Calculated properties

With PBE+D3, we obtain for a wurtzite magnesium telluride(10-10) slab in P63mc (4.0 Å film) an ionization potential of 5.8 eV. Calculations on a sheet of In2SeS in R3m (3 layers) with r²SCAN+rVV10 (remark: doubtful) yield an ionization potential of 6.2 eV. Calculations on a two-dimensional crystal of Zn2GeP2Cl2 in C2 (1 layer) with HSE06@PBE (remark: doubtful) yield an ionization potential of 5.4 eV. Calculations on a two-dimensional crystal of Sb2SeTe2 in R3m (1 layer) with vdW-DF-C09 (remark: doubtful) yield an ionization potential of 5.7 eV. Calculations on a two-dimensional crystal of Bi2Sb2S3Te3 in Cm (2 layers) with PBE+D3(BJ) yield an ionization potential of 5.1 eV. Calculations on a two-dimensional crystal of germanium carbide (GeC) in P-6m2 (1 layer) with AM05 yield an ionization potential of 4.8 eV. Calculations on an InAl4P3As2(010) slab in Cm (4.0 Å film) with PBE+D4 yield an ionization potential of 5.9 eV. With BLYP, we obtain for the (11-20) surface of ScAlN2 in R3m (9.8 Å film) an ionization potential of 4.0 eV. Calculations on a two-dimensional crystal of Mg4H2O5 in P-3m1 (2 layers) with DFT-LDA yield an ionization potential of 3.9 eV. With DFT-LDA, we obtain for an ordered Mg0.5Zn0.5O(010) slab in Cm (5.0 Å film) an ionization potential of 5.9 eV. Calculations on a two-dimensional crystal of ScSbSTe2 with RPBE (remark: doubtful) yield an ionization potential of 4.0 eV. In experiments on GeS (orthorhombic layered, Pnma), the ionisation energy is 5.74 eV (XPS). With vdW-DF-cx, we obtain for a two-dimensional crystal of orthorhombic germanium(II) sulfide (2 layers) an ionization potential of 5.0 eV. Calculations on a Sc2S2Se(100) slab in I-4m2 (7.6 Å film) with DFT-LDA yield an ionization potential of 5.8 eV. With DFT-LDA, we obtain for the (100) surface of In3PAs2 in C2 (18.9 Å film) an ionization potential of 5.1 eV. With GGA-PBE, we obtain for an InBP2(11-20) slab in P3m1 (3.7 Å film) an ionization potential of 5.3 eV. Calculations on a two-dimensional crystal of BiSbSe2Te with HSE06@PBE yield an ionization potential of 5.8 eV. Calculations on a two-dimensional crystal of MoSeTe in P3m1 (1 layer) with DFT-LDA (remark: doubtful) yield an ionization potential of 5.6 eV. With GGA-PBE, we obtain for the (11-20) surface of Ge3Si in P3m1 (9.9 Å film, hydrogen-capped) an ionization potential of 4.5 eV. With PBE0@PBE, we obtain for a Sr2MgB2O6(100) slab in C2/m (3.9 Å film) an ionization potential of 5.8 eV. With GGA-PBE, we obtain for a two-dimensional crystal of HfTeS an ionization potential of 5.1 eV. With DFT-LDA, we obtain for a two-dimensional crystal of PbSnS3 (remark: doubtful) an ionization potential of 6.2 eV. With PBE0@PBE, we obtain for an ordered ZnS0.5Se0.5(11-20) slab in R3m (7.8 Å film) an ionization potential of 7.0 eV. Measurements on GaSb (F-43m) find an ionisation energy of 4.91 eV. With PBE+D3(BJ), we obtain for a wurtzite gallium(III) antimonide(10-10) slab in P63mc (14.9 Å film) an ionization potential of 4.4 eV. Calculations on the (100) face of anhydrite II (anhydrous calcium sulfate) (3.5 Å film) with GGA-PBEsol yield an ionization potential of 7.2 eV. As measured, WS2 (R3m) has an ionisation energy of 5.74 eV (film, 1 layer). Calculations on a two-dimensional crystal of tungsten(IV) sulfide (WS2) in P63/mmc (1 layer) with rev-vdW-DF2 yield an ionization potential of 5.9 eV. Calculations on a two-dimensional crystal of stannous telluride (SnTe) in R-3m (3 layers) with GGA-PBEsol yield an ionization potential of 4.2 eV. Calculations on an Al2NP(11-20) slab in P3m1 (5.2 Å film) with GGA-PBE yield an ionization potential of 5.4 eV. Calculations on an ordered AlSe0.5S0.5(100) slab in Pmn21 (7.5 Å film) with PBE0@PBE yield an ionization potential of 6.8 eV. With RPBE, we obtain for an ordered In0.5Ga0.5As(11-20) slab in P3m1 (8.4 Å film) an ionization potential of 5.1 eV. With vdW-DF-C09, we obtain for a neutral sulfur-site vacancy (V_S) in a sheet of H2Al2SO3 (32-atom cell) (remark: doubtful) an ionization potential of 4.3 eV. Calculations on a sheet of MnI2 in P-3m1 (2 layers) with rev-vdW-DF2 (remark: not the ground state) yield an ionization potential of 5.5 eV. With DFT-LDA, we obtain for a double perovskite MgLa2TiO6(010) slab (5.7 Å film) an ionization potential of 5.5 eV.